First-principles data

Crystal  Symmetry  Case  experiment  Functional  Mean atomic volume [Å3/atom]
CdGeBr4  C2/m  -  -  LDA  27.3
ordered MgS0.5Te0.5  R3m, #160  -  -  LDA  26.7
ordered K0.5Li0.5BeAs  P-3m1, #164  -  -  mBEEF  18.7
Cu3SrS3O  Pm, #6  -  -  r2SCAN  19.5
ordered Cs0.25Rb0.5K0.25H  Cmmm, #65  -  -  PBEsol  26.1
MgSe2  C2/m, #12  -  -  LDA  23.4
Cd2MgSe3  P-3m1, #164  -  -  r²SCAN+D3(BJ)  21.8
Ru2Si  Fm-3m  at 12 GPa  -  PBEsol  13.7
Ru3Ti  P63/mmc, #194  -  -  MACE-MPA-0 (machine-learned potential)  14.2
Hg2PdY3  P-3m1, #164  -  -  PET-OMAD-S (machine-learned potential)  23.2
Fe2Sr2OS2F2  I4/mmm, #139  -  volume = 16.32 Å³/atom (293 K, diffraction)  r2SCAN  16.2
NiRh4  I4/m, #87  -  -  HSE03  13.0
Ga3NiLa  I-4m2, #119  -  -  r2SCAN  18.6
CoCN2  P63/mmc  -  -  optPBE-vdW  9.1
PF5  P63/mmc, #194  at 1.5 GPa  -  PET-MAD-S 1.6+D3(BJ) (machine-learned potential)  11.7
TiNb3C2Ge2  P3m1, #156  -  -  PBEsol  13.8
AlCu2Ni  F-43m, #216  -  -  SevenNet-0 (machine-learned potential)  12.0
TlSiS3  P-31m, #162  +1.5% biaxial strain in the (0001) plane  -  PET-OMAD-S+D3(BJ) (machine-learned potential)  21.2
Cu5Ge  R32, #155  +1.6% biaxial strain in the (0001) plane  -  r²SCAN+D3(BJ)-ATM  12.1
NiSrSi2  R-3m, #166  -  -  optB86b-vdW  18.9
MgAl2S4  P-42m  -  MgAl2S4 (Pnma): volume = 19.10 Å³/atom (diffraction)  PBEsol  21.5
Al2AgRu3Ti2  P4/mmm, #123  -  -  PET-OMAD-S (machine-learned potential)  14.2
Cs2TeCl4Br2  I4/mmm, #139  -  -  MS2  34.3
A15 Nb3Si  Pm-3n  +1% uniaxial strain along [110]  unstrained Nb3Si (Pm-3m): volume = 18.79 Å³/atom (diffraction)  optB86b-vdW  16.5
AuAgRh2Hf8  I4/mmm, #139  -2% biaxial strain in the (110) plane  -  PBEsol  18.7
ordered HgSe0.75Te0.25  Pmm2, #25  -  -  r2SCAN  31.0
Ge3Pb5  R3m, #160  -  -  r2SCAN  34.3
cubic CaF2  -  -  volume = 13.59 Å³/atom (diffraction)  SevenNet-l3i5 (machine-learned potential)  14.0
Co9TiTa2  P-3m1, #164  -1.5% biaxial strain in the (0001) plane  -  PET-MAD-S 1.6 (machine-learned potential)  11.2
BaIn2PbCl6  R3  -  -  HSE06  36.6
CGeSi4  P3m1  -  -  r2SCAN  17.1
O  Cmcm, #63  at 3 GPa  -  rVV10  10.4